Computed values

[mBEEF] Sr3SiO in Pnma, No. 62: calculated minimum direct energy gap = 0.818 eV; vs experiment: band gap 0.84 eV (powder, diffuse reflectance)
[DFT (r2SCAN)] Ag3AsS4 in Pmn21, at 1 GPa: calculated minimum direct energy gap = 1.045 eV
[HSE06+D3(BJ)] In2SSe2 in P-3m1: calculated minimum direct energy gap = 1.485 eV
[hybrid DFT (HSE06)] barium titanate in Amm2, No. 38: calculated minimum direct energy gap = 4.189 eV; vs experiment: BaTiO3 (P4mm): smallest direct gap 3.05 eV (298 K, optical absorption)
[HSE06@PBE] Sn2SSe, nanosheet: calculated minimum direct energy gap = 1.458 eV
[DFT (PBEsol)] BaBe2ZnB2O6F2 in P-3, No. 147, under 2 GPa: calculated minimum direct energy gap = 5.538 eV
[hybrid DFT (HSE06)] Ba3SiS in Imma, No. 74: calculated minimum direct energy gap = 0.855 eV, hole effective mass (harmonic mean over directions) = 0.725 m0
[HSE06+D3] thiourea in P21/c, No. 14, under 8 GPa (remark: doubtful: two programs disagree under rVV10): calculated minimum direct energy gap = 5.031 eV
[DFT (PBEsol)] BaLuCuS2Te in Cmcm, No. 63: calculated minimum direct energy gap = 0.498 eV
[DFT (PBEsol)] K2Ta2Se3S in P3m1, No. 156: calculated minimum direct energy gap = 1.086 eV
[hybrid DFT (HSE06)] Cd8SeTe7 in Pmm2, No. 25, lattice parameters set to Hg8SeTe7 values: calculated minimum direct energy gap = 1.341 eV
[PBE0] Li2InScSSe3 in P1, No. 1: calculated minimum direct energy gap = 4.235 eV
[TPSS] Cd5ZnS3Se3 in P3m1, -2.25% biaxial strain in the (10-10) plane: calculated minimum direct energy gap = 0.884 eV
[M08-SO] C24H20ClNO2S2 in P-1: calculated minimum direct energy gap = 3.269 eV
[vdW-DF2] antifluorite magnesium germanide, +1% equibiaxial strain in (111): calculated minimum direct energy gap = 0.598 eV; vs experiment: unstrained Mg2Ge (fluorite, Fm-3m): smallest direct gap 1.6 eV (Γ15 to Γ1 transition, from optical spectra)
[r2SCAN+rVV10] C5RuSe5 in C2/c, No. 15, under 4 GPa: calculated minimum direct energy gap = 1.001 eV
[GAM] ZnAt2 in P63mc, No. 186: calculated minimum direct energy gap = 1.370 eV
[r2SCAN+D4] In3BP2As2 in Cmm2: calculated minimum direct energy gap = 0.751 eV
[LAK] ZnGa2SnN4 in Pm, No. 6: calculated minimum direct energy gap = 0.823 eV
[hybrid DFT (HSE06)] Li8SnPbO8 in Amm2, No. 38, lattice parameters set to Li8SnGeO8 values: calculated minimum direct energy gap = 3.682 eV, hole effective mass (harmonic mean over directions) = 1.239 m0
[DSH] MgSc2SiO6 in R-3, No. 148: calculated minimum direct energy gap = 8.086 eV
[DFT (r2SCAN)] Cd6S2Se3Te in Cm, -0.8% biaxial strain in the (001) plane: calculated minimum direct energy gap = 0.793 eV
[B3LYP] PbCdZnSe3 in P3m1: calculated minimum direct energy gap = 2.393 eV
[DSH] CH3Cl3Sn in Pnma, No. 62, under 6 GPa: calculated minimum direct energy gap = 6.206 eV